Computed values

[PBE] fcc Cu: density of states within about 0.2 eV of the Fermi level = 0.292 states/eV per atom, mean Fermi velocity = 11.27 10⁵ m/s, shear modulus (Hill average) = 53.63 GPa, Young's modulus (Hill average) = 143.4 GPa, elastic constant C11 = 181.0 GPa, elastic constant C12 = 129.6 GPa; vs experiment: shear modulus = 48.3 GPa (293 K, isotropic aggregate), Young's modulus = 123 GPa (approximate), C11 = 168 GPa (single crystal, 300 K), C12 = 121.4 GPa (cubic, single crystal, 298 K)
[r2SCAN] TiCoSi (P-62m), +1% biaxial strain in the (0001) plane, other dimensions held: density of states within about 0.2 eV of the Fermi level = 0.683 states/eV per atom, energy relative to the unstrained cell = 3.586 meV/atom, mean in-plane stress, positive in tension = 4.373 GPa
[PET-OMat-S (machine-learned potential)] YKS2 (#166), biaxial ε∥ = +1.5%, (0001) plane: volume = 26.7 Å³/atom; vs experiment: unstrained YKS2 (R-3m): volume = 25.54 Å³/atom (293 K, diffraction)
[PBEsol] Bi2As2Se3TeS2, 2D sheet: ionization energy = 5.49 eV
[r2SCAN] TiHfPbCaO6 (#6), under an applied pressure of 3 GPa (remark: doubtful: the cells may differ in a second way, such as a distortion that only some of them made, so their differences needn't come from the stated change): mean electron mass = 1.51 m_e
[PBEsol] Al2TaTi (#12), uniaxial [010] strain of -0.75%: density of states within about 0.4 eV of the Fermi level = 0.633 states/eV per atom
[CHGNet 0.3.0 (machine-learned potential)] YScAl2O6 (P-3m1), -2.4% biaxial strain in the (10-10) plane: energy relative to the unstrained cell = 9.861 meV/atom, mean in-plane stress, positive in tension = -5.926 GPa
[PBE] BaSrAl8 (C2/m): volume = 23.1 Å³/atom
[PBE] AlCsSiO4 (#173) (remark: doubtful): hole mass (harmonic mean over directions) = 1.764 m_e
[RPBE] VAlO4 (#88) (remark: doubtful: it includes the strain energy of another functional's geometry): energy of formation = -2.14 eV/atom
[PBEsol] TiZrO4 (#12), biaxial ε∥ = -1%, (001) plane: mean electron mass = 0.74 m_e
[PBE] B1 InAs: bulk modulus = 62 GPa; vs experiment: bulk modulus = 40.6 GPa (rock-salt, high-pressure phase, extrapolated to zero pressure, EDXD)